First-principles data

* MgCdIn4S8 (space group F-43m): PET-OMAD-S (machine-learned potential) formation enthalpy -0.75 eV atom⁻¹
* Al5P3As2 (space group Imm2): PET-OMat-S (machine-learned potential) formation enthalpy -0.57 eV atom⁻¹
* I-AuBr (space group I4$_1$/amd): PBE+D3(BJ) formation enthalpy -0.16 eV atom⁻¹ [expt.: AuBr (phase not stated): formation enthalpy -14 kJ/mol (298 K)]
* GaAlO$_3$ (space group Cm): PBE formation enthalpy -2.37 eV atom⁻¹
* AgPtNi$_2$Cd$_3$Sn$_3$ (space group Pm): r²SCAN formation enthalpy -0.12 eV atom⁻¹
* AgAl$_3$ (space group C2/m): PET-OMat-S (machine-learned potential) formation enthalpy -0.02 eV atom⁻¹
* In$_3$P$_2$As (space group Pm): PBEsol formation enthalpy -0.20 eV atom⁻¹
* TaSe$_2$ (space group P6$_3$/mmc), nanosheet, 1L: PBE+D3(BJ) formation enthalpy -0.69 eV atom⁻¹
* Hf$_2$SnGeSi$_2$N$_8$ (space group Pm): PBEsol (remark: doubtful) formation enthalpy -0.84 eV atom⁻¹
* Bi$_2$O$_2$IBr (space group Pmn2$_1$): SevenNet-0 (machine-learned potential) formation enthalpy -1.04 eV atom⁻¹
* Bi$_2$Sb$_4$Se$_9$, nanosheet: optB88-vdW formation enthalpy -0.22 eV atom⁻¹
* SnSb$_2$Te$_4$ (space group R$\bar{3}$m): r2SCAN+rVV10 (remark: doubtful: it includes the strain energy of another functional's geometry) formation enthalpy -0.16 eV atom⁻¹ [expt.: formation enthalpy -143.6 kJ/mol (powder, 298 K, EMF of concentration cells)]
* Au2CuSn3 (space group P-3m1): RPBE (remark: doubtful: it includes the strain energy of another functional's geometry) formation enthalpy -0.13 eV atom⁻¹
* MnP-type PtSi: PBE formation enthalpy -0.67 eV atom⁻¹ [expt.: formation enthalpy -120 kJ/mol, or -0.62 eV/atom (298.15 K)]
* V$_2$FePd (space group P4/mmm): PBEsol (remark: doubtful: it includes the strain energy of another functional's geometry) formation enthalpy -0.18 eV atom⁻¹
* AlTaTe4 (space group P2/m): LDA (remark: doubtful: it includes the strain energy of another functional's geometry) formation enthalpy -0.27 eV atom⁻¹
* Ti$_5$NiPd$_2$Si$_8$ (space group Pm): PBEsol formation enthalpy -0.63 eV atom⁻¹
* TaPO$_5$ (space group C2/c): MACE-MPA-0 (machine-learned potential) formation enthalpy -2.76 eV atom⁻¹
* TiSiCO$_6$ (space group P2): PBE formation enthalpy -2.14 eV atom⁻¹
* Ga$_2$BAs$_3$ (space group P3m1): PBEsol (remark: doubtful: it includes the strain energy of another functional's geometry) formation enthalpy 0.00 eV atom⁻¹
* ScAl2InN4 (space group Cm): PET-OMat-S (machine-learned potential) formation enthalpy -0.91 eV atom⁻¹
* CrSiTe$_3$ (space group R$\bar{3}$), nanosheet, 1L: rev-vdW-DF2 formation enthalpy -0.05 eV atom⁻¹
* Ga$_2$TeSe, nanosheet: r²SCAN (remark: doubtful: it includes the strain energy of another functional's geometry) formation enthalpy -0.55 eV atom⁻¹
* InAlP$_2$ (space group R3m): PBE (remark: doubtful: it includes the strain energy of another functional's geometry) formation enthalpy -0.40 eV atom⁻¹